Calculations on NbWTe4 (space group P-6m2) (-1% biaxial strain in the (0001) plane) with optB88-vdW yield an electronic DOS in a window of about ±0.2 eV centered on the Fermi energy of 0.610 states/eV per atom.

Calculations on rhombohedral AgZr (space group R-3m, rhombohedral) with optB88-vdW yield an electronic DOS in a window of about ±0.2 eV centered on the Fermi energy of 1.014 states/eV per atom and a mean carrier speed at the Fermi energy of 4.077 10⁵ m/s.

With WC, we obtain for rhombohedral MoNi (space group R-3m, rhombohedral) an electronic DOS in a window of about ±0.2 eV centered on the Fermi energy of 1.209 states/eV per atom and a mean carrier speed at the Fermi energy of 4.201 10⁵ m/s.

Calculations on cubic PbZrO3 (space group Pm-3m) with DFT-LDA yield a theoretical VBM–CBM gap of 2.21 eV.

Calculations on monoclinic CdTe<sub>3</sub>Zn<sub>2</sub> (space group Cm, monoclinic) (ordered Cm structure with 44% unlike-atom pairs) with PBE+D3(BJ) (remark: doubtful: it includes the strain energy of another functional's geometry) yield a heat of formation of -0.34 eV/atom.

With DFT (PBEsol), we obtain for Ac3Si (space group P63/mmc) a heat of formation of -0.11 eV/atom.

With DFT (PBEsol), we obtain for sederholmite (nickel(II) selenide) an atomic volume of 14.7 Å^3/atom. In the lab, it shows a volume of 15.55 Å³/atom (diffraction).

Calculations on orthorhombic ordered AlP<sub>0.5</sub>As<sub>0.5</sub> (space group Pmn2<sub>1</sub>, orthorhombic) (with the lattice vectors of Ga<sub>2</sub>PAs) with DFT (PBEsol) yield a static ε<sub>r</sub> of 11.0.

With HSE06@PBE, we obtain for Ga2AsCl (space group Pmn21) (-2% biaxial strain in the (001) plane) a theoretical VBM–CBM gap of 1.68 eV.

Calculations on RhAl (space group P-6m2) (on the lattice of RhCo) with r2SCAN+rVV10 yield an electronic density of states at the Fermi level N(E<sub>F</sub>) of 0.543 states/eV per atom and a mean carrier speed at the Fermi energy of 6.518 10⁵ m/s.

With DFT (PBE), we obtain for trigonal ordered InP<sub>0.5</sub>As<sub>0.5</sub> (space group P3m1, trigonal) (uniaxial [0001] strain of -1%) a theoretical VBM–CBM gap of 0.21 eV.

Calculations on orthorhombic chromium antimonate (space group Cmcm, orthorhombic) with PET-OMat-S+D3(BJ) (machine-learned potential) (remark: not the ground state; without LO-TO splitting) yield an ω<sub>max</sub>(Γ) of 762 1/cm.

With WC, we obtain for cubic ruthenium oxide (space group Pa-3, cubic) an electronic DOS in a window of about ±0.4 eV centered on the Fermi energy of 0.501 states/eV per atom.

Calculations on a sheet of InSbSeTe2 with PET-MAD-S 1.6+D3(BJ) (machine-learned potential) (remark: without LO-TO splitting) yield an ω<sub>max</sub>(Γ) of 187 1/cm.

Calculations on ZrI4 (space group P2/c) (+2.4% uniaxial strain along [100], other dimensions held) with HSE06 hybrid DFT yield a theoretical E<sub>g</sub>^dir of 2.660 eV.

With rev-vdW-DF2, we obtain for trigonal HfSSe (space group P-3m1, trigonal) (external pressure of 8 GPa) a lowest zone-center optical phonon frequency (negative if imaginary) of 43.47 1/cm.

With rigid-ion Morse (force field), we obtain for rhombohedral ordered ZnSn<sub>0.5</sub>Ge<sub>0.5</sub>O<sub>3</sub> (space group R3, rhombohedral) ((10-10) plane strained biaxially by +1.5%, remaining dimensions unchanged) an energy relative to the unstrained structure of 6.845 meV/atom and a direction-averaged in-plane stress σ<sub>ip</sub> (positive for tension) of 6.880 GPa.

With r2SCAN meta-GGA, we obtain for tetragonal Ge<sub>2</sub>HfO<sub>8</sub>Sn (space group I-4, tetragonal) (remark: doubtful) a hole effective mass (harmonic mean over directions) of 4.881 m_0.

Calculations on orthorhombic ordered Ta<sub>1.5</sub>Nb<sub>0.5</sub>O<sub>5</sub> (space group Pmm2, orthorhombic) (uniaxial [001] strain of +4.5%) with r2SCAN meta-GGA yield an atomic volume of 12.7 Å^3/atom.

Calculations on trigonal F<sub>6</sub>FeLiPt (space group P-31c, trigonal) with PBE+U yield a net spin moment of 0.33 μB per atom.

Calculations on cubic tin monophosphide (space group Fm-3m, cubic) (with the lattice vectors of SnAs) with revTPSS yield an electronic DOS in a window of about ±0.2 eV centered on the Fermi energy of 0.355 states/eV per atom and a mean carrier speed at the Fermi energy of 12.91 10⁵ m/s.

Calculations on hexagonal ordered Ta<sub>0.5</sub>Nb<sub>0.5</sub>Co<sub>3</sub> (space group P-6m2, hexagonal) (uniaxial [0001] strain of -2.4%) with PW91 yield an electronic DOS in a window of about ±0.2 eV centered on the Fermi energy of 0.921 states/eV per atom.

Calculations on hexagonal Ga<sub>2</sub>InN<sub>3</sub> (space group P6<sub>3</sub>mc, hexagonal) with GFN1-xTB (tight binding) yield a bulk modulus of 91 GPa.

With RPBE+SOC, we obtain for orthorhombic PdPtSi<sub>2</sub> (space group Pmn2<sub>1</sub>, orthorhombic) an electronic DOS in a window of about ±0.2 eV centered on the Fermi energy of 0.273 states/eV per atom.

Calculations on h-boron nitride (space group P6<sub>3</sub>/mmc, hexagonal) with rev-vdW-DF2 (remark: without LO-TO splitting) yield an ω<sub>max</sub>(Γ) of 1346 1/cm. Experimentally, it has a highest zone-centre phonon of 1365 cm⁻¹ (hexagonal layered (h-BN), powder, Raman spectroscopy).

With DFT (PBE), we obtain for tetragonal AlBiPd<sub>4</sub>Y<sub>4</sub> (space group P4/m, tetragonal) (uniaxial [100] strain of +1.5%) a lattice parameter c of 3.857 Å, a density of 7.506 g/cm^3, an average nearest-neighbor distance ⟨d<sub>NN</sub>⟩ of 2.853 Å, a min. Y–1NN distance of 2.865 Å, a longest Y–neighbour distance in the first coordination sphere of 3.471 Å and an avg. transverse strain ε<sub>T</sub> of -0.535 %.

Calculations on rhombohedral ordered GeSe<sub>0.4</sub>Te<sub>0.6</sub> (space group R-3m, rhombohedral) (external pressure of 1 GPa) with r2SCAN meta-GGA yield an a of 4.104 Å, a lattice parameter c of 50.07 Å, a density of 6.164 g/cm^3, an average nearest-neighbor distance ⟨d<sub>NN</sub>⟩ of 2.887 Å, a min. Se–1NN distance of 2.826 Å and a longest Se–neighbour distance in the first coordination sphere of 2.831 Å.

With DFT (PBE), we obtain for a free-standing 2D crystal of ordered GaSe<sub>0.5</sub>S<sub>0.5</sub> (under an in-plane biaxial strain of +4%) a theoretical VBM–CBM gap of 1.24 eV.

Calculations on beta-NaFeO2-type zinc germanium dinitride (uniaxial [010] strain of -1.5%) with CHGNet 0.3.0 (machine-learned potential) yield an atomic volume of 11.6 Å^3/atom. Experimentally, unstrained ZnGeN2 (Pna21) has a volume of 11.40 Å³/atom (diffraction).

Calculations on monoclinic ordered Ga<sub>0.75</sub>Al<sub>0.25</sub>N (space group Pm, monoclinic) (-2.25% (001) biaxial strain) with PET-MAD-S 1.6 (machine-learned potential) yield an energy relative to the unstrained structure of 14.47 meV/atom and a direction-averaged in-plane stress σ<sub>ip</sub> (positive for tension) of -9.421 GPa.

With r2SCAN meta-GGA, we obtain for orthorhombic CHfN<sub>2</sub>Ti<sub>2</sub> (space group Imm2, orthorhombic) (uniaxial [100] strain of +1%, laterally clamped) a theoretical VBM–CBM gap of 0.00 eV.

With PET-OMat-S (machine-learned potential), we obtain for RuIrSi4 (space group R-3m) (remark: doubtful: it relaxed to a cell whose proportions differ from the given one's by over 8%) a Hill-averaged shear modulus G<sub>H</sub> of 46.95 GPa, an E<sub>VRH</sub> of 129.2 GPa, a C<sub>11</sub> of 241.8 GPa, a C<sub>12</sub> of 138.5 GPa, a C<sub>13</sub> of 137.0 GPa and a C<sub>33</sub> of 254.8 GPa.